DFT results

r²SCAN+D3(BJ) predicts that Ta2W2S3Se5 in No. 6 has a lattice constant a of 5.758 Å, a length of lattice vector b of 3.324 Å and a lattice parameter c of 12.81 Å.
DFT (r2SCAN) predicts that a rhenium-on-copper substitution (Re_Cu) in CuBS2 in No. 122 (dopant: Re, 10%) has a lattice constant a of 5.009 Å, a lattice parameter c of 9.021 Å, a mean dopant–neighbour distance over the 4 closest atoms of 2.281 Å and a change in cell volume per atom of 0.619 %.
r²SCAN+rVV10 predicts that tin copper oxide (Sn3CuO4) in No. 38 has a lattice constant a of 3.905 Å, a length of lattice vector b of 7.273 Å, a lattice parameter c of 9.545 Å, a theoretical density of 5.925 g/cm³, a mean nearest-neighbor separation of 2.052 Å and a mean layer spacing of 4.773 Å.
DFT (r2SCAN) predicts that an iridium-on-molybdenum substitution (Ir_Mo) (site 1 of 2) in δ-MoN in No. 186 (dopant: Ir, 12.5%) has a lattice constant a of 5.742 Å, a lattice parameter c of 5.687 Å, a mean dopant–neighbour distance over the 6 closest atoms of 2.256 Å and a change in cell volume per atom of 1.063 %.
r²SCAN+D3(BJ) predicts that Au substituting for Cu in CuC4NH3I in P-1 (1 in 4) has a lattice constant a of 4.332 Å, a length of lattice vector b of 7.448 Å, a lattice parameter c of 8.992 Å, an average nearest-neighbor distance at the doped site of 2.109 Å and a change in cell volume per atom of 2.776 %.
DFT (r2SCAN) gives Ge substituting for Si in Fe6AlSi in P4/mmm (1 in 4) a lattice constant a of 3.621 Å, a lattice parameter c of 7.252 Å, a mean dopant–neighbour distance over the 12 closest atoms of 2.565 Å and a change in cell volume per atom of 0.760 %.
DFT (r2SCAN) predicts that Mn substituting for V in Ta2VO6 in P42/mnm (1 in 4) (remark: not the ground state) has a lattice constant a of 4.772 Å, a lattice parameter c of 9.155 Å, a mean dopant–neighbour distance over the 6 closest atoms of 2.149 Å and a change in cell volume per atom of 0.498 %.
DFT (r2SCAN) predicts that MgSnP2O8 in No. 12 has a lattice constant a of 7.908 Å, a length of lattice vector b of 5.261 Å, a lattice parameter c of 6.537 Å, a theoretical density of 4.066 g/cm³, a mean nearest-neighbor separation of 1.603 Å and an average bond length from Mg to its 6 closest atoms of 2.119 Å.
DFT (PBEsol) gives a silicon-on-aluminum substitution (Si_Al) in Heusler NbCo2Al in No. 225 (substitution level 1/8) a lattice constant a of 5.886 Å, a mean dopant–neighbour distance over the 8 closest atoms of 2.509 Å and a change in cell volume per atom of -0.438 %.
DFT (r2SCAN) predicts that silver aluminum telluride (Ag2AlTe3) in No. 9 has a lattice constant a of 7.696 Å, a length of lattice vector b of 13.46 Å, a lattice parameter c of 7.554 Å, a theoretical density of 5.607 g/cm³, a mean nearest-neighbor separation of 2.661 Å and an angle between the a and c axes of the conventional cell of 108.8 deg.
DFT (r2SCAN) gives TaRu in C2/c a lattice constant a of 5.397 Å, a length of lattice vector b of 9.260 Å, a lattice parameter c of 3.135 Å, a theoretical density of 14.69 g/cm³, a mean nearest-neighbor separation of 2.687 Å and an average bond length from Ru to its 14 closest atoms of 2.933 Å. As measured, TaRu (L1_0, P4/mmm) has a density of 14.83 g/cm³.
DFT (r2SCAN) gives a copper-on-nickel substitution (Cu_Ni) in intermetallic MgTiNi4 in No. 216 (substitution level 1/16) a lattice constant a of 6.684 Å, a mean dopant–neighbour distance over the 6 closest atoms of 2.372 Å and a change in cell volume per atom of 0.586 %.
DFT (r2SCAN) gives ZrRhNiIn in F-43m a lattice constant a of 6.391 Å.
DFT (PBEsol) gives a gallium-on-cobalt substitution (Ga_Co) (next to 4 Co, 4 Pd and 4 Pt) in intermetallic Co4Pt3Pd in No. 123 (dopant: Ga, 25%) a lattice constant a of 2.706 Å, a lattice parameter c of 14.49 Å, a mean dopant–neighbour distance over the 12 closest atoms of 2.669 Å and a change in cell volume per atom of 2.877 %.
hybrid DFT (HSE06) gives a sulfur-on-oxygen substitution (S_O) (next to 1 Ge and 2 Ti) in HfTiGe2O8 in No. 47 (dopant: S, 12.5%) a lattice constant a of 2.983 Å, a length of lattice vector b of 7.168 Å, a lattice parameter c of 6.539 Å, a mean dopant–neighbour distance over the 3 closest atoms of 2.310 Å and a change in cell volume per atom of 12.05 %.
DFT (r2SCAN) gives a sulfur-on-phosphorus substitution (S_P) (site 3 of 3) in Ga6P5As in No. 115 (substitution level 1/20) a lattice constant a of 3.895 Å, a lattice parameter c of 16.35 Å, a mean dopant–neighbour distance over the 4 closest atoms of 2.445 Å and a change in cell volume per atom of 0.184 %.
DFT (r2SCAN) predicts that SrCaNb2O6 in I-42m has a lattice constant a of 5.607 Å and a lattice parameter c of 8.095 Å.
DFT (r2SCAN) gives MgCdGe2P4 in No. 82 a lattice constant a of 5.762 Å and a lattice parameter c of 10.72 Å.
DFT (r2SCAN) gives In5AlPSb5 in No. 1 a lattice constant a of 4.521 Å, a length of lattice vector b of 9.032 Å and a lattice parameter c of 10.07 Å.
DFT (r2SCAN) predicts that a tellurium-on-sulfur substitution (Te_S) in platinum silver sulfide (Pt2AgS4) in No. 141 (substitution level 1/16) has a lattice constant a of 7.313 Å, a lattice parameter c of 10.32 Å, a mean dopant–neighbour distance over the 4 closest atoms of 2.722 Å and a change in cell volume per atom of 1.900 %.
DFT (r2SCAN) gives a mercury-on-gallium substitution (Hg_Ga) in Al3GaSb3As in No. 160 (substitution level 1/4) a lattice constant a of 8.570 Å, a lattice parameter c of 10.53 Å, a mean dopant–neighbour distance over the 4 closest atoms of 2.744 Å and a change in cell volume per atom of 0.925 %.
DFT (r2SCAN) predicts that a beryllium-on-silicon substitution (Be_Si) in fluorite-type CoSi2 (substitution level 1/32) has a lattice constant a of 5.309 Å, a mean dopant–neighbour distance over the 4 closest atoms of 2.307 Å and a change in cell volume per atom of -0.299 %.
DFT (r2SCAN) predicts that a lead-on-tin substitution (Pb_Sn) in intermetallic CoSn2 in No. 140 (substitution level 1/16) has a lattice constant a of 6.325 Å, a lattice parameter c of 5.454 Å, a mean dopant–neighbour distance over the 15 closest atoms of 3.171 Å and a change in cell volume per atom of 0.935 %.
DFT (r2SCAN) gives TaSn2 in P6222 a lattice constant a of 5.367 Å, a lattice parameter c of 7.415 Å, a theoretical density of 11.27 g/cm³, a mean nearest-neighbor separation of 2.915 Å and a shortest interatomic distance d_min of 2.915 Å.
DFT (r2SCAN) predicts that intermetallic MgRh3In2 in No. 164 has a lattice constant a of 4.482 Å and a lattice parameter c of 5.472 Å.
DFT (PBEsol) gives Zn substituting for Ag in Cr2AgS4 in I41/amd (1 in 4) a lattice constant a of 7.033 Å, a lattice parameter c of 9.959 Å, a mean dopant–neighbour distance over the 4 closest atoms of 2.314 Å and a change in cell volume per atom of -0.745 %.
DFT (PBEsol) gives rubidium iron telluride (RbFe2Te3) in No. 63 a lattice constant a of 10.12 Å, a length of lattice vector b of 12.14 Å and a lattice parameter c of 5.609 Å. As measured, it has a = 10.126, b = 12.486, c = 5.921 Å (single crystal, single-crystal diffraction, on the paper's own axes).
DFT (r2SCAN) predicts that a gallium-on-copper substitution (Ga_Cu) in francium copper fluoride (FrCuF3) in No. 140 (substitution level 1/6) has a lattice constant a of 6.617 Å, a lattice parameter c of 7.933 Å, a mean dopant–neighbour distance over the 4 closest atoms of 1.898 Å and a change in cell volume per atom of 0.226 %.
DFT (r2SCAN) predicts that intermetallic BeCu in No. 221 has a lattice constant a of 2.672 Å, a theoretical density of 6.316 g/cm³, a mean nearest-neighbor separation of 2.314 Å and a shortest interatomic distance d_min of 2.314 Å. In the lab, it shows a = 2.698 Å (diffraction).
DFT (r2SCAN) predicts that Br substituting for S (site 1 of 3) in Cu2ZnSnS4 in Pmn21 (1 in 16) has a lattice constant a of 7.633 Å, a length of lattice vector b of 6.688 Å, a lattice parameter c of 6.368 Å, a mean dopant–neighbour distance over the 4 closest atoms of 2.684 Å and a change in cell volume per atom of 2.458 %.
DFT (r2SCAN) predicts that Mn substituting for Zn (site 3 of 4) in Cd3Zn4O7 in Cm (1 in 12) has a lattice constant a of 5.795 Å, a length of lattice vector b of 3.346 Å, a lattice parameter c of 19.77 Å, a mean dopant–neighbour distance over the 4 closest atoms of 2.049 Å and a change in cell volume per atom of 0.481 %.
r²SCAN+D3(BJ) predicts that an arsenic-on-selenium substitution (As_Se) (site 1 of 3) in MoSSe in No. 156 (dopant: As, 16.7%) has a lattice constant a of 3.230 Å, a lattice parameter c of 18.77 Å, a mean dopant–neighbour distance over the 3 closest atoms of 2.553 Å and a change in cell volume per atom of -1.318 %.